MnP-type MoAs [Pnma], +1.5% uniaxial strain along [010]
functional: r²SCAN
volume: 16.4 Å³/atom

BaMg₂P₂O₈ [P3̄], (0001) biaxial strain, ε = -2%
functional: HSE06
volume: 15.0 Å³/atom

Sn₂Cd₂SeTe₃ [R3̄m]
functional: PET-OMAD-S (machine-learned potential)
volume: 27.6 Å³/atom

Co₃Fe₅ [Pmm2]
functional: r²SCAN
volume: 11.7 Å³/atom

Pb2ScTaO6 [Pmm2]
functional: PET-OMat-S (machine-learned potential)
volume: 14.2 Å³/atom

Ba₃AlO₄F [I4/mcm]
functional: SevenNet-l3i5 (machine-learned potential)
volume: 17.4 Å³/atom

Co₅CuIn₆ [Cmmm]
functional: PBEsol
volume: 14.8 Å³/atom

MgCd₂SSe₂ [Imm2]
functional: HISS+SOC
volume: 26.4 Å³/atom

Mg₂Be₃S₄Se [Imm2]
functional: PET-OMAD-S (machine-learned potential)
volume: 17.8 Å³/atom

Pd5Ag2Te [I4mm], +2.4% uniaxial strain along [001]
functional: HISS
volume: 16.6 Å³/atom

AgFe₂SbTe₄ [C2]
functional: r²SCAN
volume: 31.9 Å³/atom

Mg₂SiGeO₆ [P1], -0.75% uniaxial strain parallel to [001]
functional: PET-OMat-S (machine-learned potential)
volume: 11.3 Å³/atom

Y₃Ge₇ [Cmmm], (001) biaxial strain, ε = +3.6%
functional: PBEsol
volume: 20.7 Å³/atom

Nb₃Si₅C₈ [P3m1], under 6 GPa pressure
functional: r²SCAN
volume: 11.5 Å³/atom

C₈H₇BrS₂ [P1̄]
functional: r2SCAN+D3(BJ)
volume: 12.0 Å³/atom

C₃H₁₂TlN [R3m], under 3 GPa pressure
functional: PBEsol+D3(BJ)+SOC
volume: 8.1 Å³/atom

CaMgNiGa2 [P4/mmm]
functional: PBEsol
volume: 19.7 Å³/atom

Ti₆AlGaN₂ [Amm2]
functional: r²SCAN
volume: 13.7 Å³/atom

chromium disulfide (CrS₂) [Fmm2]
functional: vdW-DF-cx
volume: 15.9 Å³/atom

C4H8N10O8 [P-1]
functional: r2SCAN+D4
volume: 9.5 Å³/atom
measured: volume 9.79 Å³/atom (296 K, diffraction)

Rh₈Au [I4/mmm], (001) biaxial strain, ε = -2%
functional: r²SCAN
volume: 13.9 Å³/atom

RuNiPtAl [F4̄3m]
functional: PBEsol
volume: 13.3 Å³/atom

Sn₃S₂Se₂Te₂ [P3m1], ordering with P3m1 symmetry, 33% of pairs unlike
functional: rev-vdW-DF2
volume: 27.0 Å³/atom

MnIrO₄ [P2/m], (100) biaxial strain, ε = -2%
functional: rVV10
volume: 11.3 Å³/atom

TiSn₂PtS₈ [Cm]
functional: rev-vdW-DF2
volume: 20.9 Å³/atom

Zr₃AlC [Pm3̄m], (001) biaxial strain, ε = -0.5%
functional: PBEsol
volume: 17.8 Å³/atom

Rb2KCu3As2 [R-3m]
functional: PBEsol
volume: 25.7 Å³/atom

CrS [P63/mmc]
functional: PBEsol
remark: not the ground state
volume: 13.4 Å³/atom
measured: volume 14.81 Å³/atom (diffraction)

K₂SrZn₂Se₃S [P1̄]
functional: HSE06
volume: 28.0 Å³/atom

AuSn [R3̄m]
functional: PBEsol
volume: 22.3 Å³/atom
measured: AuSn (P63/mmc): volume 22.35 Å³/atom (diffraction)

FeAu [P4/mmm]
functional: LDA
volume: 14.0 Å³/atom

Y₄N₂STe₂ [C2/m], -0.8% uniaxial strain parallel to [001]
functional: HSE06
volume: 24.0 Å³/atom